Computed values

orthorhombic Cs₂CdClI₃ (Immm) by DFT (PBEsol) -> lowest zone-centre optic mode frequency (negative when imaginary) 21.27 cm^-1
monoclinic SrY₂Se₄ (P2/m) by DFT (PBEsol) -> bulk modulus K 43 GPa
InGaSc5Sb7 (R3m) by DFT (PBEsol) -> average volume per atom 34 Å3/atom
hexagonal gallium sesquioxide (P6₃/mmc) by MACE-MPA-0+D3(BJ) (machine-learned potential) -> isotropic shear modulus μ (Hill approximation) 76.74 GPa, E_Hill 203.0 GPa, C11 299.1 GPa, C12 203.0 GPa, C13 104.8 GPa, C33 304.3 GPa [lab value: Ga2O3 (β, C2/m): shear modulus 88 GPa (Voigt average from measured single-crystal stiffnesses), Young's modulus 228 GPa (Voigt average from measured single-crystal stiffnesses)]
trigonal CaB₂F₈ (P3̄m1) by r2SCAN0 -> calculated bandgap energy 11.6 eV
AlB5N5As (P-6m2) by HLE17 -> average electron effective mass 0.11 m0
tetragonal ordered MnCo₂Si₀.₅Ge₀.₅ (P4/mmm) by PBEsol+SOC -> total magnetic moment per atom 1.2 μB/atom
Co2Ni2Cu3 (Imm2) by HISS -> average DOS within approximately ±0.2 eV of the Fermi level 0.284 states/eV per atom, spin polarisation in the vicinity of the Fermi level -25.34 %, largest local spin magnetic moment μ_spin 2.292 Bohr magnetons
tetragonal CaInAlSe₄ (I4̄) by DFT (PBEsol) (remark: doubtful: it relaxed to a cell whose proportions differ from the given one's by over 8%) -> directional harmonic mean hole mass ⟨1/m_h*⟩⁻¹ 1.101 m0
tetragonal SrSi₆ (P4/mmm) by DFT (PBEsol) (remark: without LO-TO splitting) -> ω_max(Γ) 352 cm^-1
monoclinic C₁₆H₁₀HgN₄S₄ (C2) by r2SCAN+D4 -> average volume per atom 12 Å3/atom [lab value: volume 12.51 Å³/atom (105 K, diffraction)]
cubic BaSiBr₆ (Fm3̄m) by DFT (PBEsol) -> ν_VRH 0.375